DFT results

trigonal TiWSeTe<sub>3</sub> [P3m1], 3 GPa by rev-vdW-DF2 => atomic volume 23.3 Å3/atom
β-SbO<sub>2</sub>, uniaxially strained by +1.5% along [100] by PET-OMAD-S+D3(BJ) (machine-learned potential) => strain energy 1.875 meV atom⁻¹, stress along the uniaxial loading direction (positive for tension) 3.212 GPa
rock-salt VO [Fm-3m], -1.5% equibiaxial strain in (110) by PBEsol => DOS near E<sub>F</sub> (about ±0.4 eV) 0.641 states/eV per atom, maximum spin magnetic moment on a single atom 1.769 μ_B, strain energy 1.964 meV atom⁻¹, mean biaxial stress (tension positive) -2.481 GPa
InGaNSb [P3m1], +3% biaxial strain in the (0001) plane by PBEsol => perpendicular strain ε<sub>⊥</sub> along the (0001) normal -1.798 %
zinc-blende InSb [F-43m] by optB88-vdW => atomic volume 36.8 Å3/atom; vs measured: volume 33.85 Å³/atom (diffraction)
TiCo2Hg [Fm-3m] by PET-OMat-S (machine-learned potential) => atomic volume 14.0 Å3/atom
Co2Ag2Al3 [Cm], +2% uniaxial strain along [001], other dimensions held by PET-OMat-S (machine-learned potential) => strain energy 2.610 meV atom⁻¹, stress along the uniaxial loading direction (positive for tension) 2.814 GPa
SnGe3Si2N8 [Pm], +1.6% biaxial strain in the (001) plane by HSE06@PBE => calculated smallest direct gap 3.511 eV
TaTiS3Te [P3m1], at 0.5 GPa by r2SCAN+D3(BJ) => DOS near E<sub>F</sub> (about ±0.2 eV) 0.487 states/eV per atom
monoclinic V<sub>2</sub>Li<sub>3</sub>SbO<sub>6</sub> [C2/m] by MACE-MPA-0 (machine-learned potential) => Voigt–Reuss–Hill shear modulus 36.21 GPa, Hill-averaged Young's modulus 96.53 GPa, Hill-averaged Poisson ratio 0.333, longitudinal acoustic velocity (polycrystalline average) 5.718 km/s, shear sound speed (polycrystalline) 2.863 km/s, Debye temperature (elastic) 434.4 K
rhombohedral Y<sub>2</sub>O<sub>3</sub> [R-3c] by PBE => static dielectric constant 16.8; vs measured: Y2O3 (cubic, Ia-3): static permittivity 15
alpha-CsCl [Pm-3m], 1 GPa by PBEsol => a-axis length 4.007 Å, density ρ 4.345 g/cm^3, avg. NN distance r<sub>NN</sub> 3.470 Å, minimum first-shell distance around Cl 3.470 Å, longest Cl bond length in the first coordination shell 3.470 Å, change in cell volume -4.643 %; vs measured: CsCl (CsCl type, Pm-3m) at ambient pressure: a = 4.11 Å, density 3.99 g/cm³ (293 K, X-ray density)
Pb3SnTi2O9 [P4mm] by LDA (remark: doubtful: it includes the strain energy of another functional's geometry) => heat of formation -2.30 eV atom⁻¹
trigonal ordered Mg<sub>0.5</sub>Zn<sub>0.5</sub>S<sub>0.5</sub>Se<sub>0.5</sub> [P3m1] by TASK => average electron effective mass 0.26 m_e
rhombohedral ordered CoSi<sub>0.25</sub>Ge<sub>0.75</sub> [R3] by MACE-MPA-0 (machine-learned potential) (remark: without LO-TO splitting) => highest-frequency Γ mode without LO–TO splitting 371 cm⁻¹
rhombohedral ordered In<sub>0.5</sub>Al<sub>1.5</sub>O<sub>3</sub> [R3] by PBE (remark: doubtful: it includes the strain energy of another functional's geometry) => heat of formation -2.54 eV atom⁻¹
orthorhombic ordered Sn<sub>0.75</sub>Si<sub>0.25</sub>O<sub>2</sub> [Immm], +0.75% equibiaxial strain in (001) by PBE => atomic volume 11.8 Å3/atom
HfSiC2 [P63mc], at 2.5 GPa by GLLB-SC => calculated smallest direct gap 2.119 eV
tetragonal ordered Ba<sub>0.5</sub>Ca<sub>0.5</sub>HfO<sub>3</sub> [I-42m] by SevenNet-0+D3(BJ) (machine-learned potential) => atomic volume 13.7 Å3/atom
rhombohedral ordered Sn<sub>0.5</sub>Ge<sub>2.5</sub>N<sub>4</sub> [R-3m], -0.8% equibiaxial strain in (11-20) by r2SCAN => calculated smallest direct gap 1.903 eV
Zr3Al3C5 [P63/mmc], at 1.5 GPa by PET-OMat-S (machine-learned potential) => atomic volume 12.2 Å3/atom
orthorhombic ordered PbZr<sub>0.5</sub>Ti<sub>0.5</sub>O<sub>3</sub> [Pmm2], 15 GPa by HSEsol => calculated smallest direct gap 3.473 eV
rutile GeO<sub>2</sub> [P4<sub>2</sub>/mnm], +2% strain along the [001] axis, no transverse cell relaxation by LDA (remark: without LO-TO splitting) => highest-frequency Γ mode without LO–TO splitting 827 cm⁻¹; vs measured: unstrained GeO2 (rutile-type, P42/mnm): highest zone-centre phonon 873 cm⁻¹ (300 K, micro-Raman spectroscopy)
tetragonal OsMnCrZr [I-4m2] by PET-OMat-S (machine-learned potential) => atomic volume 14.8 Å3/atom
orthorhombic PbNiGd [Pnma] by PBE+U => heat of formation -0.39 eV atom⁻¹
orthorhombic MnMgCsF<sub>6</sub> [Imma] by PBE+U => a-axis length 7.253 Å, b-axis lattice constant 7.754 Å, cell length c 10.31 Å
tetragonal Ti<sub>2</sub>BiKO<sub>6</sub> [P4/mmm] by PBEsol => atomic volume 11.8 Å3/atom
AuAgGa6 [R-3m] by PET-OMat-S (machine-learned potential) (remark: without LO-TO splitting) => highest-frequency Γ mode without LO–TO splitting 161 cm⁻¹
α-quartz SiO2 [P3221] by WC => atomic volume 12.0 Å3/atom; vs measured: volume 13.03 Å³/atom (diffraction)
CuAu-ordered In<sub>0.5</sub>Ga<sub>0.5</sub>Sb, +1.6% strain along the [100] axis, no transverse cell relaxation by PBEsol (remark: without LO-TO splitting) => highest-frequency Γ mode without LO–TO splitting 200 cm⁻¹
trigonal Sr<sub>3</sub>GeSe [P3m1] by HSE06@PBE => calculated electronic band gap 0.70 eV
tetragonal Sn<sub>5</sub>MgO<sub>6</sub> [P4mm] by PBE+D3(BJ) => calculated smallest direct gap 1.549 eV